Relaxed structures from a DFT study of Mn on Mg's site in MgO (Fm-3m)

They can include metastable forms and reference structures, such as a clean host or a free molecule. Learned potentials proposed many of the starting structures, and made any amorphous part.

A periodic cell (Mg38MnO39, charge +3), relaxed in r2SCAN:
78
Lattice="-6.306 4.204 6.306 -6.306 -6.306 4.204 6.306 4.204 6.306" pbc="T T T"
O 0 -0.002 1.897
O -2.086 -2.088 2.08
Mg -2.137 -0.002 2.133
Mg -4.17 -4.171 4.199
O -4.22 -2.111 4.2
Mg -2.105 -2.102 4.198
Mg -4.199 0.002 4.2
O -2.083 -0.002 4.193
O -4.217 2.117 4.216
Mg -2.098 2.099 4.205
O 0.001 2.072 4.193
Mg 2.099 2.1 4.205
Mg 0.001 0 4.27
Mg -6.304 -4.18 6.333
O -4.217 -4.224 6.285
O -6.305 -2.131 6.281
Mg -4.2 -2.107 6.3
O -2.084 -2.104 6.31
Mg -6.304 -0.07 6.306
O -4.219 0.004 6.301
Mg -2.104 -0.003 6.305
O 0.002 -0.021 6.331
Mg -4.169 2.064 6.301
O -2.111 2.115 6.308
Mg 0 2.1 6.31
O 2.112 2.116 6.308
O -6.304 2.295 6.3
O -4.408 4.2 6.301
Mg -2.033 4.202 6.302
O -8.415 -2.11 8.42
Mg -6.304 -2.112 8.402
O -4.192 -2.109 8.419
Mg -2.134 -2.105 8.37
Mg -8.404 -0.007 8.402
O -6.306 0.004 8.377
Mg -4.207 -0.006 8.403
O -2.087 -0.02 8.422
Mg 0.001 0.03 8.38
Mg -6.305 2.068 8.428
O -4.217 2.118 8.386
Mg -2.097 2.104 8.405
O 0.001 2.094 8.431
Mg 2.1 2.106 8.405
Mg -4.17 4.204 8.439
O -2.112 4.208 8.388
Mg -0.001 4.21 8.405
O 2.11 4.208 8.387
O -6.306 -2.104 10.506
Mg -4.275 -2.104 10.506
O -1.894 -2.103 10.506
O 0.002 -0.201 10.506
O -8.417 -0.017 10.499
Mg -6.305 -0.001 10.498
O -4.193 -0.018 10.499
Mg -2.134 0.035 10.505
O -6.306 2.12 10.476
Mg -4.201 2.101 10.503
O -2.085 2.094 10.506
Mg 0.001 2.172 10.502
O -4.22 4.202 10.498
Mg -2.104 4.207 10.507
O 0.001 4.231 10.526
O -2.088 6.322 10.522
Mg 0.001 6.28 10.475
Mg -6.304 2.097 12.539
Mg -8.404 -0.002 12.602
O -6.305 0.025 12.615
Mg -4.205 -0.001 12.602
O -2.086 -0.02 12.59
O -4.219 2.1 12.614
Mg -2.104 2.097 12.607
Mg -4.199 4.201 12.611
O -2.084 4.21 12.607
Mg -2.134 6.27 12.608
Mg -4.167 2.099 14.674
O -4.217 4.186 14.728
O -6.303 2.099 14.903
Mn -6.305 2.1 16.808

A periodic cell (Mg38MnO39, charge +3, atomic moments summing to 2 μB), relaxed in r2SCAN with forces of up to 0.16 eV/Å left:
78
Lattice="-6.306 4.204 6.306 -6.306 -6.306 4.204 6.306 4.204 6.306" pbc="T T T"
O 0.001 0 1.936
O -2.092 -2.096 2.089
Mg -2.122 -0.002 2.117
Mg -4.181 -4.186 4.198
O -4.22 -2.112 4.201
Mg -2.106 -2.103 4.196
Mg -4.198 0.003 4.199
O -2.086 -0.003 4.192
Mg 0.002 -0.001 4.246
O -4.211 2.109 4.209
Mg -2.103 2.1 4.199
O 0 2.079 4.192
Mg 2.103 2.1 4.199
Mg -6.305 -4.19 6.322
O -4.21 -4.215 6.292
O -6.306 -2.126 6.285
Mg -4.2 -2.108 6.302
O -2.087 -2.103 6.309
Mg -6.305 -0.052 6.304
O -4.22 0.006 6.3
Mg -2.105 -0.002 6.305
O 0.001 -0.016 6.322
Mg -4.182 2.08 6.303
O -2.109 2.115 6.303
Mg 0.001 2.099 6.306
O 2.112 2.114 6.303
O -6.305 2.265 6.301
Mg 2.055 4.202 6.302
O 4.365 4.202 6.301
O -8.415 -2.105 8.417
Mg -6.305 -2.11 8.402
O -4.194 -2.106 8.417
Mg -2.121 -2.103 8.384
Mg -8.409 -0.001 8.403
O -6.306 0.005 8.383
Mg -4.202 -0.001 8.403
O -2.094 -0.01 8.411
Mg 0 0.018 8.387
Mg -6.304 2.081 8.42
O -4.21 2.108 8.396
Mg -2.102 2.099 8.404
O 0.002 2.094 8.424
Mg 2.105 2.099 8.404
Mg -4.183 4.201 8.423
O -2.11 4.204 8.39
Mg 0.001 4.208 8.405
O 2.111 4.204 8.39
O -10.669 -2.104 10.505
Mg -8.36 -2.104 10.506
O -6.305 -2.104 10.505
O 0.002 -0.167 10.507
O -8.415 -0.016 10.504
Mg -6.305 0 10.502
O -4.194 -0.017 10.504
Mg -2.122 0.018 10.504
O -6.305 2.114 10.486
Mg -4.199 2.1 10.502
O -2.084 2.092 10.508
Mg 0 2.151 10.503
O -4.216 4.201 10.498
Mg -2.104 4.206 10.505
O 0.002 4.224 10.522
O -2.095 6.313 10.514
Mg 0.001 6.288 10.486
Mg -8.407 -0.002 12.608
O -6.304 0.019 12.616
Mg -4.201 -0.002 12.608
O -2.093 -0.011 12.598
Mg -6.305 2.099 12.561
O -4.218 2.101 12.615
Mg -2.106 2.095 12.608
Mg -4.198 4.202 12.611
O -2.084 4.21 12.606
Mg -2.122 6.284 12.608
Mg -4.182 2.101 14.691
O -4.212 4.194 14.718
O -6.304 2.099 14.87
Mn -6.305 2.1 16.811

A periodic cell (Mg38MnO39, charge +1, atomic moments summing to 3.9 μB), relaxed in r2SCAN with forces of up to 0.12 eV/Å left:
78
Lattice="-6.306 4.204 6.306 -6.306 -6.306 4.204 6.306 4.204 6.306" pbc="T T T"
O -2.098 -2.098 2.094
Mg -2.107 -0.003 2.122
O 0.001 -0.002 2.132
Mg -4.18 -4.203 4.199
O -4.224 -2.117 4.2
Mg -2.106 -2.104 4.201
Mg -4.204 0.004 4.2
O -2.107 -0.003 4.207
Mg 0.001 -0.001 4.226
O -4.208 2.108 4.204
Mg -2.102 2.101 4.202
O 0.001 2.099 4.207
Mg 2.104 2.101 4.202
Mg -6.305 -4.213 6.335
O -4.208 -4.214 6.297
O -6.305 -2.123 6.286
Mg -4.204 -2.11 6.301
O -2.108 -2.103 6.294
Mg -6.304 -0.03 6.303
O -4.223 0.01 6.3
Mg -2.105 -0.002 6.3
O 0.002 -0.001 6.301
Mg -4.18 2.097 6.302
O -2.104 2.107 6.305
Mg 0.002 2.101 6.303
O 2.107 2.107 6.305
O -6.304 2.255 6.302
O -4.252 4.202 6.302
Mg -2.08 4.202 6.302
O -8.409 -2.102 8.406
Mg -6.305 -2.107 8.406
O -4.201 -2.103 8.406
Mg -2.108 -2.103 8.379
Mg -8.405 0.001 8.402
O -6.305 0.011 8.384
Mg -4.205 0.001 8.402
O -2.098 -0.007 8.407
Mg 0.001 -0.007 8.371
Mg -6.305 2.105 8.436
O -4.206 2.105 8.401
Mg -2.099 2.098 8.406
O 0.001 2.088 8.423
Mg 2.102 2.098 8.405
Mg -4.196 4.201 8.429
O -2.103 4.201 8.401
Mg 0.001 4.205 8.401
O 2.106 4.201 8.401
O -6.305 -2.104 10.505
Mg -4.224 -2.104 10.506
O -2.052 -2.103 10.505
O 0.001 -0.156 10.505
O -8.411 -0.009 10.502
Mg -6.305 -0.003 10.504
O -4.2 -0.009 10.502
Mg -2.124 0.001 10.506
O -6.305 2.098 10.506
Mg -4.199 2.1 10.507
O -2.081 2.088 10.507
Mg 0.001 2.128 10.504
O -4.196 4.201 10.514
Mg -2.1 4.208 10.506
O 0.001 4.222 10.521
O -2.096 6.312 10.51
Mg 0.001 6.312 10.472
Mg -8.408 -0.003 12.605
O -6.305 -0.001 12.6
Mg -4.202 -0.002 12.605
O -2.096 -0.009 12.603
Mg -6.305 2.099 12.581
O -4.197 2.101 12.601
Mg -2.101 2.094 12.607
Mg -4.198 4.202 12.607
O -2.08 4.215 12.607
Mg -2.123 6.301 12.608
O -6.306 2.1 14.675
Mg -4.197 2.101 14.685
O -4.206 4.197 14.713
Mn -6.305 2.1 16.812

A periodic cell (Mg38MnO39, charge -1), relaxed in r2SCAN with forces of up to 0.15 eV/Å left:
78
Lattice="-6.306 4.204 6.306 -6.306 -6.306 4.204 6.306 4.204 6.306" pbc="T T T"
O -2.095 -2.108 2.094
Mg -2.068 -0.005 2.065
O 0.004 -0.005 2.197
Mg -4.23 -4.242 4.196
O -4.192 -2.102 4.195
Mg -2.098 -2.107 4.192
Mg -4.194 0.001 4.2
O -2.1 -0.004 4.205
Mg 0.007 -0.003 4.218
O -4.197 2.099 4.198
Mg -2.095 2.095 4.199
O 0.008 2.102 4.206
Mg 2.109 2.096 4.197
Mg -6.3 -4.243 6.268
O -4.198 -4.213 6.299
O -6.298 -2.105 6.302
Mg -4.194 -2.116 6.298
O -2.1 -2.11 6.294
Mg -6.3 -0.02 6.302
O -4.192 -0.014 6.302
Mg -2.098 -0.006 6.306
O 0.007 -0.004 6.302
O -6.302 2.001 6.299
Mg -4.231 2.127 6.301
O -2.091 2.091 6.303
Mg 0.004 2.088 6.308
O 2.099 2.09 6.3
O -4.103 4.197 6.298
Mg -2.081 4.198 6.3
O 0.005 4.197 6.3
Mg 2.091 4.199 6.3
O 4.109 4.2 6.301
O -8.398 -2.11 8.396
Mg -6.303 -2.115 8.395
O -4.207 -2.109 8.395
Mg -2.068 -2.108 8.434
Mg -8.401 -0.007 8.4
O -6.299 -0.013 8.407
Mg -4.197 -0.006 8.402
O -2.096 -0.005 8.403
Mg 0.007 -0.039 8.437
Mg -6.298 2.129 8.366
O -4.196 2.096 8.4
Mg -2.095 2.097 8.403
O 0.008 2.104 8.397
Mg 2.111 2.097 8.402
Mg -4.23 4.198 8.368
O -2.091 4.2 8.407
Mg 0.004 4.206 8.41
O 2.099 4.2 8.408
O -8.397 0 10.5
Mg -6.302 0.001 10.497
O -4.207 0 10.502
Mg -2.068 -0.037 10.503
O 0.004 0.093 10.504
O -6.298 2.094 10.502
Mg -4.193 2.097 10.497
O -2.099 2.103 10.503
Mg 0.007 2.114 10.502
O -4.193 4.2 10.508
Mg -2.098 4.204 10.504
O 0.007 4.199 10.503
O -2.096 6.302 10.502
Mg 0.006 6.336 10.536
Mg -8.402 -0.005 12.604
O -6.3 -0.011 12.598
Mg -4.198 -0.006 12.606
O -2.096 -0.007 12.606
Mg -6.299 2.094 12.589
O -4.192 2.093 12.597
Mg -2.098 2.091 12.605
Mg -4.194 4.196 12.611
O -2.1 4.193 12.606
Mg -2.067 6.333 12.605
Mn -0.002 8.404 12.61
O -6.302 2.096 14.61
Mg -4.232 2.097 14.738
O -4.196 4.199 14.708

A periodic cell (Mg38MnO39, charge -1, atomic moments summing to 1.9 μB), relaxed in r2SCAN:
78
Lattice="-6.306 4.204 6.306 -6.306 -6.306 4.204 6.306 4.204 6.306" pbc="T T T"
O -2.104 -2.102 2.096
Mg -2.08 0.001 2.059
O 0.011 0.001 2.191
Mg -4.217 -4.227 4.197
O -4.192 -2.095 4.197
Mg -2.102 -2.097 4.195
Mg -4.199 0.003 4.202
O -2.106 0.003 4.201
Mg 0.002 0.003 4.212
O -4.202 2.102 4.201
Mg -2.1 2.1 4.199
O -0.001 2.108 4.203
Mg 2.099 2.102 4.202
Mg -6.306 -4.225 6.269
O -4.2 -4.209 6.302
O -6.308 -2.092 6.303
Mg -4.205 -2.111 6.295
O -2.111 -2.109 6.296
Mg -6.304 -0.019 6.308
O -4.192 -0.012 6.303
Mg -2.101 -0.007 6.304
O 0.002 -0.004 6.298
O -6.306 1.976 6.306
Mg -4.217 2.122 6.3
O -2.086 2.085 6.303
Mg 0 2.086 6.304
O 2.087 2.085 6.305
O -4.05 4.203 6.312
Mg -2.066 4.202 6.303
O -8.393 -2.107 8.392
Mg -6.306 -2.11 8.392
O -4.222 -2.105 8.387
Mg -2.095 -2.106 8.426
Mg -8.403 -0.004 8.401
O -6.305 -0.012 8.416
Mg -4.207 -0.001 8.402
O -2.103 -0.005 8.405
Mg 0.004 -0.027 8.432
Mg -6.307 2.125 8.375
O -4.2 2.103 8.402
Mg -2.096 2.1 8.405
O 0.002 2.111 8.391
Mg 2.1 2.103 8.405
Mg -4.209 4.204 8.382
O -2.083 4.204 8.42
Mg 0.001 4.209 8.415
O 2.088 4.205 8.415
O -6.304 -2.104 10.506
Mg -4.237 -2.104 10.503
O -2.253 -2.104 10.495
O -8.393 0.013 10.502
Mg -6.306 0.012 10.503
O -4.219 0.013 10.504
Mg -2.088 -0.024 10.507
O 0.001 0.122 10.502
O -6.304 2.102 10.509
Mg -4.201 2.106 10.503
O -2.11 2.11 10.504
Mg 0.002 2.117 10.499
O -4.194 4.208 10.512
Mg -2.1 4.209 10.512
O 0.003 4.191 10.504
O -2.103 6.307 10.505
Mg 0.003 6.324 10.539
Mg -8.402 -0.003 12.605
O -6.302 -0.009 12.605
Mg -4.202 -0.002 12.608
O -2.101 -0.003 12.606
Mg -6.307 2.096 12.595
O -4.199 2.095 12.606
Mg -2.106 2.095 12.605
Mg -4.201 4.195 12.612
O -2.11 4.193 12.61
Mg -2.088 6.326 12.61
Mn 0.001 8.406 12.608
O -6.316 2.097 14.616
Mg -4.225 2.098 14.748
O -4.2 4.201 14.711

A periodic cell (Mg38MnO39, atomic moments summing to 4.8 μB), relaxed in r2SCAN with forces of up to 0.10 eV/Å left:
78
Lattice="-6.306 4.204 6.306 -6.306 -6.306 4.204 6.306 4.204 6.306" pbc="T T T"
O -2.099 -2.102 2.094
Mg -2.105 -0.001 2.102
O 0.001 -0.001 2.149
Mg -4.199 -4.201 4.199
O -4.2 -2.1 4.198
Mg -2.102 -2.102 4.198
Mg -4.202 -0.001 4.201
O -2.104 0 4.204
Mg 0.001 0.001 4.214
O -4.205 2.103 4.202
Mg -2.1 2.1 4.2
O 0.001 2.105 4.202
Mg 2.102 2.1 4.2
Mg -6.305 -4.202 6.305
O -4.204 -4.208 6.299
O -6.305 -2.103 6.303
Mg -4.202 -2.105 6.3
O -2.104 -2.105 6.298
Mg -6.305 -0.017 6.304
O -4.2 -0.006 6.303
Mg -2.102 -0.004 6.304
O 0.001 -0.001 6.301
O -6.305 2.048 6.302
Mg -4.199 2.095 6.302
O -2.098 2.097 6.302
Mg 0.001 2.099 6.302
O 2.1 2.096 6.302
O -8.404 -2.105 8.4
Mg -6.305 -2.104 8.402
O -4.206 -2.105 8.4
Mg -2.105 -2.104 8.399
Mg -8.406 -0.003 8.404
O -6.305 -0.005 8.407
Mg -4.204 -0.003 8.404
O -2.099 -0.004 8.407
Mg 0.001 0.002 8.4
Mg -6.305 2.096 8.407
O -4.205 2.102 8.4
Mg -2.1 2.101 8.403
O 0.001 2.103 8.4
Mg 2.102 2.101 8.403
Mg -4.199 4.203 8.408
O -2.098 4.203 8.407
Mg 0.001 4.202 8.405
O 2.1 4.203 8.407
O -10.457 -2.104 10.505
Mg -8.392 -2.104 10.506
O -6.305 -2.104 10.506
Mg -4.218 -2.104 10.506
O -2.153 -2.104 10.506
O -8.404 0.002 10.505
Mg -6.305 -0.001 10.505
O -4.206 0.002 10.505
Mg -2.105 0.003 10.505
O 0.001 0.05 10.505
O -6.305 2.099 10.506
Mg -4.202 2.102 10.504
O -2.104 2.104 10.504
Mg 0.001 2.116 10.503
O -4.2 4.204 10.51
Mg -2.102 4.203 10.508
O 0.001 4.202 10.504
O -2.099 6.307 10.508
Mg 0.001 6.3 10.502
Mg -8.406 -0.002 12.607
O -6.305 -0.006 12.605
Mg -4.204 -0.002 12.607
O -2.099 -0.004 12.605
Mg -6.305 2.097 12.593
O -4.2 2.099 12.604
Mg -2.102 2.099 12.606
Mg -4.202 4.2 12.61
O -2.104 4.198 12.609
Mg -2.105 6.299 12.608
O -6.305 2.1 14.659
Mg -4.199 2.1 14.705
O -4.205 4.2 14.713
Mn -6.305 2.1 16.811

A periodic cell (Mg38MnO39, charge +2, atomic moments summing to 2.9 μB), relaxed in r2SCAN:
78
Lattice="-6.306 4.204 6.306 -6.306 -6.306 4.204 6.306 4.204 6.306" pbc="T T T"
O 0.001 -0.002 1.937
O -2.093 -2.094 2.087
Mg -2.122 -0.002 2.118
Mg -4.182 -4.186 4.2
O -4.218 -2.111 4.202
Mg -2.105 -2.105 4.195
Mg -4.199 0.003 4.199
O -2.086 -0.004 4.192
O -4.211 2.111 4.209
Mg -2.101 2.099 4.2
O 0.002 2.079 4.193
Mg 2.104 2.099 4.2
Mg 0.001 0 4.251
Mg -6.305 -4.191 6.322
O -4.212 -4.217 6.292
O -6.305 -2.127 6.286
Mg -4.199 -2.109 6.302
O -2.085 -2.102 6.309
Mg -6.305 -0.053 6.304
O -4.219 0.005 6.299
Mg -2.105 -0.001 6.306
O 0.001 -0.017 6.325
Mg -4.182 2.08 6.301
O -2.109 2.114 6.304
Mg 0.001 2.099 6.308
O 2.111 2.114 6.304
O -6.305 2.261 6.301
O -8.416 -2.106 8.418
Mg -6.305 -2.11 8.402
O -4.195 -2.107 8.418
Mg -2.123 -2.104 8.383
Mg -8.407 -0.002 8.403
O -6.304 0.005 8.381
Mg -4.201 -0.002 8.403
O -2.092 -0.012 8.414
Mg 0.002 0.019 8.389
Mg -6.305 2.079 8.418
O -4.212 2.11 8.393
Mg -2.103 2.1 8.404
O 0 2.094 8.426
Mg 2.103 2.1 8.405
Mg -4.181 4.202 8.424
O -2.109 4.205 8.389
Mg 0.001 4.208 8.405
O 2.112 4.204 8.389
O -10.669 -2.104 10.505
Mg -8.357 -2.104 10.505
O -6.305 -2.104 10.506
Mg -4.253 -2.104 10.506
O -1.941 -2.104 10.505
O 0.001 -0.163 10.506
O -8.416 -0.016 10.503
Mg -6.305 0 10.499
O -4.195 -0.016 10.503
Mg -2.122 0.018 10.506
O -6.305 2.116 10.483
Mg -4.198 2.099 10.501
O -2.085 2.093 10.508
Mg 0.001 2.152 10.504
O -4.219 4.2 10.498
Mg -2.106 4.207 10.505
O 0.001 4.226 10.521
O -2.092 6.315 10.515
Mg 0.002 6.29 10.485
Mg -8.408 -0.001 12.607
O -6.305 0.02 12.614
Mg -4.202 -0.001 12.607
O -2.093 -0.013 12.598
Mg -6.305 2.098 12.556
O -4.218 2.102 12.615
Mg -2.105 2.096 12.608
Mg -4.199 4.203 12.612
O -2.085 4.21 12.605
Mg -2.122 6.284 12.607
Mg -4.182 2.1 14.689
O -4.211 4.192 14.72
O -6.305 2.101 14.869
Mn -6.305 2.1 16.811

A periodic cell (Mg38MnO39, charge +2, net moment 3 μB), relaxed in HSE06 with forces of up to 0.14 eV/Å left:
78
Lattice="-6.306 4.204 6.306 -6.306 -6.306 4.204 6.306 4.204 6.306" pbc="T T T"
O 0.001 -0.002 1.922
O -2.091 -2.094 2.087
Mg -2.128 -0.002 2.123
Mg -4.176 -4.181 4.2
O -4.22 -2.11 4.201
Mg -2.106 -2.104 4.194
Mg -4.197 0.004 4.199
O -2.083 -0.003 4.193
O -4.213 2.111 4.209
Mg -2.103 2.1 4.199
O 0 2.077 4.194
Mg 2.103 2.1 4.199
Mg 0.002 0 4.255
Mg -6.304 -4.185 6.327
O -4.211 -4.216 6.292
O -6.306 -2.125 6.285
Mg -4.199 -2.11 6.302
O -2.085 -2.103 6.308
Mg -6.305 -0.057 6.304
O -4.219 0.004 6.3
Mg -2.105 -0.002 6.307
O 0.001 -0.018 6.323
Mg -4.177 2.075 6.301
O -2.109 2.115 6.304
Mg 0.001 2.099 6.308
O 2.111 2.115 6.303
O -6.305 2.275 6.302
O -8.414 -2.106 8.419
Mg -6.304 -2.111 8.402
O -4.194 -2.105 8.418
Mg -2.127 -2.104 8.378
Mg -8.409 -0.002 8.403
O -6.306 0.003 8.38
Mg -4.203 -0.002 8.403
O -2.094 -0.012 8.414
Mg 0 0.023 8.383
Mg -6.304 2.075 8.424
O -4.21 2.11 8.393
Mg -2.101 2.1 8.404
O 0.002 2.095 8.427
Mg 2.105 2.1 8.404
Mg -4.177 4.202 8.429
O -2.109 4.204 8.389
Mg 0 4.209 8.405
O 2.11 4.204 8.389
O -10.683 -2.104 10.505
Mg -8.352 -2.104 10.506
O -6.305 -2.104 10.505
Mg -4.259 -2.104 10.505
O -1.927 -2.104 10.506
O 0.002 -0.177 10.505
O -8.414 -0.016 10.503
Mg -6.304 -0.001 10.499
O -4.195 -0.017 10.503
Mg -2.127 0.023 10.505
O -6.306 2.116 10.484
Mg -4.199 2.1 10.5
O -2.085 2.094 10.508
Mg 0 2.155 10.503
O -4.219 4.201 10.5
Mg -2.104 4.208 10.505
O 0.002 4.223 10.522
O -2.093 6.315 10.515
Mg 0 6.284 10.48
Mg -8.407 -0.002 12.608
O -6.304 0.021 12.613
Mg -4.201 -0.001 12.608
O -2.092 -0.013 12.598
Mg -6.306 2.098 12.553
O -4.22 2.101 12.614
Mg -2.106 2.094 12.608
Mg -4.198 4.202 12.614
O -2.084 4.208 12.606
Mg -2.128 6.279 12.607
Mg -4.176 2.1 14.684
O -4.213 4.193 14.72
O -6.304 2.1 14.885
Mn -6.305 2.1 16.812

A periodic cell (Mg38MnO39, charge +1, net moment 4 μB), relaxed in HSE06 with forces of up to 0.18 eV/Å left:
78
Lattice="-6.306 4.204 6.306 -6.306 -6.306 4.204 6.306 4.204 6.306" pbc="T T T"
O -2.097 -2.1 2.095
Mg -2.111 -0.003 2.128
O 0.001 -0.004 2.126
Mg -4.175 -4.201 4.198
O -4.224 -2.118 4.2
Mg -2.105 -2.104 4.202
Mg -4.205 0.004 4.2
O -2.11 -0.003 4.208
Mg 0.001 0 4.22
O -4.209 2.108 4.205
Mg -2.102 2.101 4.201
O 0.001 2.101 4.208
Mg 2.103 2.101 4.202
Mg -6.305 -4.216 6.341
O -4.209 -4.214 6.296
O -6.304 -2.129 6.285
Mg -4.204 -2.11 6.301
O -2.109 -2.102 6.293
Mg -6.306 -0.039 6.304
O -4.226 0.012 6.302
Mg -2.106 -0.001 6.299
O 0.001 0.001 6.296
Mg -4.176 2.096 6.303
O -2.104 2.109 6.305
Mg 0 2.101 6.302
O 2.105 2.108 6.306
O -6.306 2.261 6.304
O 4.269 4.202 6.302
O -8.408 -2.103 8.407
Mg -6.304 -2.107 8.405
O -4.201 -2.103 8.407
Mg -2.11 -2.102 8.374
Mg -8.405 -0.001 8.403
O -6.305 0.011 8.384
Mg -4.204 -0.001 8.403
O -2.097 -0.006 8.406
Mg 0.001 -0.005 8.363
Mg -6.305 2.103 8.445
O -4.207 2.104 8.401
Mg -2.1 2.099 8.404
O 0.001 2.088 8.423
Mg 2.102 2.099 8.405
Mg -4.194 4.201 8.433
O -2.103 4.202 8.4
Mg 0.001 4.206 8.402
O 2.104 4.201 8.4
O -10.573 -2.103 10.505
Mg -8.389 -2.103 10.505
O -6.305 -2.103 10.506
Mg -4.221 -2.104 10.506
O 0.002 -0.164 10.504
O -8.409 -0.01 10.502
Mg -6.304 -0.002 10.505
O -4.2 -0.01 10.502
Mg -2.128 0.002 10.504
O -6.304 2.098 10.511
Mg -4.198 2.1 10.507
O -2.079 2.086 10.505
Mg 0.002 2.136 10.503
O -4.195 4.201 10.513
Mg -2.1 4.208 10.506
O 0.001 4.226 10.523
O -2.095 6.312 10.511
Mg 0.001 6.313 10.466
Mg -8.407 -0.002 12.605
O -6.305 -0.002 12.599
Mg -4.202 -0.003 12.605
O -2.095 -0.01 12.601
Mg -6.304 2.099 12.587
O -4.194 2.101 12.598
Mg -2.099 2.094 12.607
Mg -4.199 4.202 12.605
O -2.08 4.216 12.608
Mg -2.129 6.299 12.609
Mn 0.001 8.406 12.608
O -6.304 2.102 14.681
Mg -4.193 2.101 14.679
O -4.207 4.198 14.712

A periodic cell (Mg38MnO39, net moment 5 μB), relaxed in HSE06:
78
Lattice="-6.306 4.204 6.306 -6.306 -6.306 4.204 6.306 4.204 6.306" pbc="T T T"
O -2.099 -2.102 2.094
Mg -2.105 -0.001 2.102
O 0.001 -0.001 2.149
Mg -4.199 -4.201 4.199
O -4.2 -2.1 4.198
Mg -2.102 -2.102 4.198
Mg -4.202 -0.001 4.201
O -2.104 0 4.204
Mg 0.001 0.001 4.214
O -4.205 2.103 4.202
Mg -2.1 2.1 4.2
O 0.001 2.105 4.202
Mg 2.102 2.1 4.2
Mg -6.305 -4.202 6.305
O -4.204 -4.208 6.299
O -6.305 -2.103 6.303
Mg -4.202 -2.105 6.3
O -2.104 -2.105 6.298
Mg -6.305 -0.017 6.304
O -4.2 -0.006 6.303
Mg -2.102 -0.004 6.304
O 0.001 -0.001 6.301
O -6.305 2.048 6.302
Mg -4.199 2.095 6.302
O -2.098 2.097 6.302
Mg 0.001 2.099 6.302
O 2.1 2.096 6.302
O -8.404 -2.105 8.4
Mg -6.305 -2.104 8.402
O -4.206 -2.105 8.4
Mg -2.105 -2.104 8.399
Mg -8.406 -0.003 8.404
O -6.305 -0.005 8.407
Mg -4.204 -0.003 8.404
O -2.099 -0.004 8.407
Mg 0.001 0.002 8.4
Mg -6.305 2.096 8.407
O -4.205 2.102 8.4
Mg -2.1 2.101 8.403
O 0.001 2.103 8.4
Mg 2.102 2.101 8.403
Mg -4.199 4.203 8.408
O -2.098 4.203 8.407
Mg 0.001 4.202 8.405
O 2.1 4.203 8.407
O -10.457 -2.104 10.505
Mg -8.392 -2.104 10.506
O -6.305 -2.104 10.506
Mg -4.218 -2.104 10.506
O -2.153 -2.104 10.506
O -8.404 0.002 10.505
Mg -6.305 -0.001 10.505
O -4.206 0.002 10.505
Mg -2.105 0.003 10.505
O 0.001 0.05 10.505
O -6.305 2.099 10.506
Mg -4.202 2.102 10.504
O -2.104 2.104 10.504
Mg 0.001 2.116 10.503
O -4.2 4.204 10.51
Mg -2.102 4.203 10.508
O 0.001 4.202 10.504
O -2.099 6.307 10.508
Mg 0.001 6.3 10.502
Mg -8.406 -0.002 12.607
O -6.305 -0.006 12.605
Mg -4.204 -0.002 12.607
O -2.099 -0.004 12.605
Mg -6.305 2.097 12.593
O -4.2 2.099 12.604
Mg -2.102 2.099 12.606
Mg -4.202 4.2 12.61
O -2.104 4.198 12.609
Mg -2.105 6.299 12.608
O -6.305 2.1 14.659
Mg -4.199 2.1 14.705
O -4.205 4.2 14.713
Mn -6.305 2.1 16.811

A periodic cell (Mg38MnO39, charge +3), relaxed in HSE06:
78
Lattice="-6.306 4.204 6.306 -6.306 -6.306 4.204 6.306 4.204 6.306" pbc="T T T"
O -0.001 0 1.87
O -2.087 -2.089 2.081
Mg -2.138 -0.005 2.137
Mg -4.167 -4.168 4.198
O -4.223 -2.112 4.2
Mg -2.106 -2.102 4.196
Mg -4.199 0.003 4.203
O -2.082 -0.001 4.191
O -4.217 2.12 4.217
Mg -2.098 2.1 4.205
O 0.001 2.072 4.191
Mg 2.102 2.101 4.205
Mg 0.002 0.002 4.283
Mg -6.301 -4.181 6.335
O -4.215 -4.223 6.284
O -6.305 -2.137 6.28
Mg -4.199 -2.108 6.299
O -2.082 -2.104 6.311
Mg -6.304 -0.084 6.307
O -4.221 0.007 6.302
Mg -2.104 -0.004 6.307
O 0.002 -0.023 6.334
Mg -4.168 2.063 6.306
O -2.113 2.118 6.308
Mg 0.001 2.099 6.309
O 2.115 2.118 6.308
O -6.304 2.326 6.299
O -4.444 4.2 6.3
Mg 2.019 4.201 6.302
O 4.447 4.203 6.305
O -8.418 -2.109 8.42
Mg -6.304 -2.111 8.402
O -4.191 -2.108 8.421
Mg -2.136 -2.105 8.366
Mg -8.405 -0.004 8.402
O -6.306 0.005 8.377
Mg -4.207 -0.005 8.403
O -2.089 -0.019 8.419
Mg 0 0.032 8.378
Mg -6.304 2.066 8.429
O -4.215 2.117 8.389
Mg -2.097 2.104 8.405
O 0.002 2.092 8.431
Mg 2.101 2.103 8.405
Mg -4.169 4.203 8.441
O -2.113 4.207 8.387
Mg 0 4.209 8.405
O 2.113 4.207 8.387
Mg -8.324 -2.104 10.506
O -6.305 -2.104 10.506
O 0 -0.229 10.508
O -8.418 -0.02 10.499
Mg -6.305 0 10.499
O -4.191 -0.021 10.499
Mg -2.136 0.036 10.501
O -6.306 2.122 10.472
Mg -4.201 2.102 10.5
O -2.083 2.091 10.506
Mg 0 2.185 10.5
O -4.222 4.203 10.497
Mg -2.105 4.207 10.508
O 0.001 4.236 10.527
O -2.09 6.322 10.522
Mg -0.002 6.28 10.474
Mg -6.305 2.095 12.523
Mg -8.406 -0.001 12.602
O -6.306 0.025 12.617
Mg -4.205 -0.002 12.602
O -2.086 -0.023 12.589
O -4.221 2.099 12.616
Mg -2.104 2.095 12.604
Mg -4.198 4.2 12.613
O -2.081 4.21 12.607
Mg -2.137 6.266 12.609
Mg -4.167 2.102 14.672
O -4.217 4.187 14.726
O -6.302 2.098 14.933
Mn -6.307 2.101 16.808
